Q: What does DFT (PBEsol) give for HfZr2Ti2N5 (space group R-3m) (uniaxial [0001] strain of -2%)?
A: The a-axis length is 3.138 Å, the c is 37.44 Å, the calculated density is 8.219 g/cc, the average nearest-neighbor distance ⟨dNN⟩ is 2.183 Å, the minimum first-shell distance around N is 2.143 Å and the maximum distance from N to its first-shell neighbors is 2.268 Å.

Measurements on InN (P63mc) find a volume of 15.39 Å³/atom (diffraction).
Q: What does DFT (PBE) give for B1 InN?
A: The volume is 13.0 Å³/atom.

Q: What does DFT (LDA) give for TiSn2PtS8 (space group P2/m)?
A: The computed Eg is 0.00 eV.

Task: estimate the DFT (PBEsol) result for Ca2Pb3Sn3 (space group P-4m2) (biaxially strained by -0.75% in the (001) plane).
Answer: total energy per atom referenced to zero strain 0.569 meV atom⁻¹ and half-trace of the in-plane stress tensor (compression negative) -0.423 GPa